Hf3Ni4Si4 in Immm, Zr substituting for Hf (6-fold site), 1 in 9 by GGA-PBEsol => substitutional energy -0.3 eV
rhombohedral Re₃S₄SnTe₄ in R3m, rhombohedral, arsenic substituting for sulfur (next to 3 Re), 1 out of 16 by vdW-DF2 (remark: doubtful: it includes the strain energy of another functional's geometry) => substitutional energy 1.0 eV
monoclinic Sr₄Cu₃Pd intermetallic in Pm, monoclinic by r2SCAN meta-GGA (remark: doubtful: it includes the strain energy of another functional's geometry) => mixing enthalpy with respect to R3̄m SrCu and R3̄m SrPd -37.32 meV/atom
rhombohedral Mg₂Cd₃S₅ (magnesium cadmium sulfide) in R3̄m, rhombohedral, (112̄0) surface plane, 7.5 Å thick film by DFT-LDA => electron affinity (EA) 4.8 eV
cubic Ti₆Ga₂C (titanium gallium carbide) in Fm3̄m, cubic, (111) surface plane, 18.7 Å thick film by PET-OMat-S (machine-learned potential) => surface formation energy 1.7 J m-2
triclinic Br₄OTlW in P1̄, triclinic by r2SCAN+rVV10 => density of states N(E) averaged over approximately E_F ± 0.4 eV 0.568 states/eV per atom
tetragonal CN₂Zn in I4̄2d, tetragonal by PET-OMat-S (machine-learned potential) => mean atomic volume 14 Å^3/atom [measured: volume = 13.16 Å³/atom (293 K, diffraction)]
rhombohedral AuClO in R3̄, rhombohedral, neutral vacant oxygen site, supercell size: 36 atoms, reference: pure elements by MACE-MPA-0 (machine-learned potential) => formation enthalpy 1.5 eV
monoclinic AsRuSe in P2₁, monoclinic, carbon substituting for arsenic (site 1 of 2), 1 out of 12 by HSE06 hybrid DFT (remark: doubtful: a hybrid seldom loses a moment, so this one has probably kept a false state from its start) => calculated maximum gap around the Fermi energy 1.283 eV, calculated E_LUMO − E_HOMO 0.000 eV, net magnetic moment of the simulation cell (spin only) 0.000 Bohr magnetons, largest on-site spin moment 0.000 Bohr magnetons
triclinic CuO₄W(110) surface, 6.9 Å thick film by DFT-LDA (remark: not the ground state) => density of states N(E) averaged over approximately E_F ± 0.2 eV 0.574 states/eV per atom, largest on-site spin moment 0.003 Bohr magnetons
Ta3WMo2 in Cmmm, (100) surface, 4.6 Å film by HSEsol+SOC (remark: doubtful: it includes the strain energy of another functional's geometry) => surface formation energy 3.1 J m-2
monoclinic MnFe₂Al₃ intermetallic in P2/m, monoclinic by PET-OMat-S (machine-learned potential) => mean atomic volume 12 Å^3/atom
monoclinic Ga₂O₇Si₂ in P2₁/c, monoclinic by GGA-PBEsol => θ_D from the mean sound velocity 581.9 K
rhombohedral In₃Ga₂AlN₆ (indium gallium aluminum nitride) in R3, rhombohedral, cadmium substituting for gallium (site 1 of 2), 1 out of 4 by DD-r2SCANH (remark: doubtful) => calculated maximum gap around the Fermi energy 1.352 eV, net magnetic moment of the simulation cell (spin only) 0.000 Bohr magnetons, largest on-site spin moment 0.125 Bohr magnetons
rhombohedral Pt₂Sn₅ intermetallic in R3̄m, rhombohedral, (101̄1) surface plane, 3.9 Å thick film by HSE06 hybrid DFT (remark: doubtful: it includes the strain energy of another functional's geometry) => surface formation energy 0.6 J m-2
tetragonal CrNiRh₂ intermetallic in P4/mmm, tetragonal by GGA-PBEsol => density of states N(E) averaged over approximately E_F ± 0.4 eV 1.219 states/eV per atom, spin polarization near the Fermi level 42.57 %, largest on-site spin moment 1.768 Bohr magnetons
tetragonal LaSnSe (lanthanum tin selenide) in P4/nmm, tetragonal, neutral vacant lanthanum site, cell size N_atoms = 24 by HSEsol => density of states N(E) averaged over approximately E_F ± 0.4 eV 0.401 states/eV per atom
trigonal IO₆PbSc in P312, trigonal, neutral scandium interstitial, supercell size: 27 atoms, reference: pure elements by GGA-PBEsol => formation enthalpy -5.6 eV
rhombohedral Co₂NiCu intermetallic in R3m, rhombohedral, (112̄0) surface plane, 4.9 Å thick film by r2SCAN meta-GGA => density of states N(E) averaged over approximately E_F ± 0.2 eV 0.735 states/eV per atom, spin polarization near the Fermi level -55.51 %, largest on-site spin moment 2.074 Bohr magnetons
tetragonal TaRu₂Rh intermetallic in P4/mmm, tetragonal, neutral rhodium-on-tantalum antisite defect, cell size N_atoms = 32 by BEEF-vdW => density of states N(E) averaged over approximately E_F ± 0.4 eV 0.974 states/eV per atom
CoCuSn4 in P4/mmm, Fe substituting for Cu, 1 in 4 by GGA-PBEsol => density of states N(E) averaged over approximately E_F ± 0.4 eV 0.522 states/eV per atom
monoclinic Ba₃In₄Ge₂ (barium indium germanide) in C2/m, monoclinic, (010) surface plane, 4.8 Å thick film by PET-OMat-S (machine-learned potential) => surface formation energy 0.5 J m-2
trigonal GeSb₃ScTe₇ in P3m1, trigonal, silicon substituting for antimony (site 3 of 3), 1 out of 9 by B1WC (remark: doubtful) => calculated maximum gap around the Fermi energy 0.366 eV, calculated E_LUMO − E_HOMO 0.000 eV, net magnetic moment of the simulation cell (spin only) 0.500 Bohr magnetons, largest on-site spin moment 0.068 Bohr magnetons
monoclinic La₃Ga₂Ge₄ (lanthanum gallium germanide) in C2/m, monoclinic, (001) surface plane, 8.5 Å thick film by PET-MAD-S 1.6 (machine-learned potential) => surface formation energy 0.6 J m-2
orthorhombic Mg₃S₂Se(100) surface in Immm, orthorhombic, 7.4 Å thick film by HSE06 hybrid DFT => calculated bandgap energy 2.6 eV
HfS2, Ti substituting for Hf in a sheet, 11.1% Ti by HSE06 hybrid DFT => geometric thickness (center to center of the outermost atoms) 2.890 Å, average of the 6 shortest interatomic distances from the doping site 2.450 Å, relative change in area per atom -1.331 %
hexagonal TaFeB₄ (tantalum iron boride) in P6/mmm, hexagonal, (112̄0) surface plane, 9.3 Å thick film by r2SCAN+rVV10 (remark: doubtful: the cells may be in different spin or electronic states, so their differences needn't come from the stated change) => work function Φ 5.0 eV
AgAlSTe in Cc by PET-OMat-S (machine-learned potential) => Voigt–Reuss–Hill shear modulus 18.74 GPa, Hill Young's modulus E_H 49.93 GPa, highest zone-center phonon frequency of the computed cell 400.2 cm^-1, Voigt-Reuss-Hill Poisson ratio ν_VRH 0.332, longitudinal wave velocity of the polycrystalline aggregate 3.989 km s⁻¹, speed of sound (shear waves, polycrystal) 2.001 km s⁻¹
monoclinic Mg₂CdZnS₄ (magnesium cadmium zinc sulfide) in Cm, monoclinic, (010) surface plane, 6.0 Å thick film by DFT-LDA => ionization potential (IP) 6.4 eV
Pt₃AgCu₈ intermetallic, (001)-oriented slab, film thickness ~13 Å, {111}-oriented with respect to the parent cubic axes, Ir in place of the outermost Cu by HSE06 hybrid DFT => calculated bandgap energy 0.0 eV
Hf2ZnN in R-3m, (11-20) surface, 9.6 Å film by r2SCAN meta-GGA => surface formation energy 2.1 J m-2
rhombohedral AgInSe₂ (silver indium selenide) in R3̄m, rhombohedral, scandium substituting for silver, dopant: Sc, 14.3% by GGA-PBEsol => density of states N(E) averaged over approximately E_F ± 0.4 eV 0.170 states/eV per atom